crystal; symmetry; theory; lattice constant a [Å]; lattice constant c [Å]; measured
Ba3Bi2TeO9; P-3c1; AM05; 6.201; 14.782; a = 6.183, c = 14.864 Å (diffraction)